{"formula": "Si₂H₇NS", "sg": "Cc", "case": "+0.75% biaxial strain parallel to (001)", "xc": "DD-r²SCANH", "calculated lowest direct bandgap [eV]": 5.257}
{"formula": "CuHg₂GaSe₃S", "sg": "Cm", "xc": "r²SCAN", "remark": "doubtful: the gap is so narrow that the bands may be crossed or inverted", "calculated lowest direct bandgap [eV]": 0.053}
{"formula": "ScZn₃AlO₆", "sg": "R3m", "case": "pressure: 4.5 GPa", "xc": "LDA", "calculated lowest direct bandgap [eV]": 2.360}
{"formula": "C₁₀H₈Br₂I₂N₂Pd", "sg": "P1̄", "xc": "LDA", "calculated lowest direct bandgap [eV]": 1.677}
{"formula": "Hg₃ZnSTe₃", "sg": "R3m", "case": "[112̄0]–[0001] shear strain: +1.8%", "xc": "HSE", "calculated lowest direct bandgap [eV]": 0.505, "energy relative to the unstrained structure [meV per atom]": 0.399, "shear stress component [GPa]": 0.229}
{"formula": "C₃H₃N₇S₃", "sg": "P1̄", "case": "pressure: 3 GPa", "xc": "r²SCAN+rVV10", "calculated lowest direct bandgap [eV]": 0.779}
{"formula": "Pb₄Cu₄TeSSe₄", "sg": "P1̄", "case": "+1.2% biaxial strain parallel to (100)", "xc": "HSE", "calculated lowest direct bandgap [eV]": 0.805}
{"formula": "MgZnS₂", "sg": "P3m1", "xc": "HSE", "calculated lowest direct bandgap [eV]": 3.622, "hole effective mass (harmonic mean over directions) [mₑ]": 0.536}
{"formula": "c-BN", "case": "-2% biaxial strain parallel to (111)", "xc": "PBE0", "calculated lowest direct bandgap [eV]": 10.88, "experimental value": "BN (hexagonal layered, P63/mmc): smallest direct gap 6.36 eV (film, 300 K, photocurrent excitation spectroscopy)"}
{"formula": "SrCaSn₂O₆", "sg": "P4/mmm", "xc": "GW (G0W0 from r²SCAN)", "calculated lowest direct bandgap [eV]": 3.790, "median photon energy hν for optical transitions [eV]": 10.99}
{"formula": "Ga₃B₂As₄Sb", "sg": "Cm", "case": "lattice fixed to that of In₃B₂As₄Sb", "xc": "GW (G0W0 from r²SCAN)", "calculated lowest direct bandgap [eV]": 0.761}
{"formula": "Au2CdSiS3Te", "sg": "Cm", "xc": "MS2", "calculated lowest direct bandgap [eV]": 0.764}
{"formula": "C7H8O2Te", "sg": "P-1", "case": "at 1 GPa", "xc": "HSE06+D3(BJ)", "calculated lowest direct bandgap [eV]": 2.679}
{"formula": "anatase (TiO₂)", "xc": "LDA", "calculated lowest direct bandgap [eV]": 2.411, "experimental value": "smallest direct gap 3.5 eV (anatase)"}
{"formula": "Sc₂SeTe₂", "sg": "R3̄m", "xc": "HSE", "calculated lowest direct bandgap [eV]": 1.751}
{"formula": "HfTi₃O₈", "sg": "Cm", "case": "-2% biaxial strain parallel to (100)", "xc": "LDA", "calculated lowest direct bandgap [eV]": 2.634}
{"formula": "C12H14Cl2N2O8", "sg": "P-1", "case": "at 4.5 GPa", "xc": "evGW@r²SCAN", "calculated lowest direct bandgap [eV]": 6.824}
{"formula": "MgCdHfO₄", "sg": "Imma", "case": "lattice fixed to that of MgZnHfO₄", "xc": "GW (G0W0 from r²SCAN)", "calculated lowest direct bandgap [eV]": 5.006}
{"formula": "ZnHfO₃", "sg": "R3c", "xc": "WC", "calculated lowest direct bandgap [eV]": 3.522}
{"formula": "Ti₂P₂O₉", "sg": "P2₁/c", "case": "ε_[010] = +1.6%, uniaxial", "xc": "HSE", "calculated lowest direct bandgap [eV]": 4.727}
{"formula": "C₃H₃BrN₂O₃", "sg": "P2₁/m", "case": "pressure: 2 GPa", "xc": "HSE06+D3", "calculated lowest direct bandgap [eV]": 4.066}
{"formula": "B2 CsBr", "case": "-2.4% (110) biaxial strain, out-of-plane dimension fixed", "xc": "evGW0@r²SCAN", "calculated lowest direct bandgap [eV]": 7.420, "experimental value": "unstrained CsBr (CsCl type, Pm-3m): band gap 7.3 eV (mostly low-temperature values)"}
{"formula": "Cu₂HgSiS₄", "sg": "Pmn2₁", "xc": "B1WC", "calculated lowest direct bandgap [eV]": 1.595}
{"formula": "Cd₅Be₂STe₆", "sg": "Cm", "xc": "HSE", "calculated lowest direct bandgap [eV]": 1.804}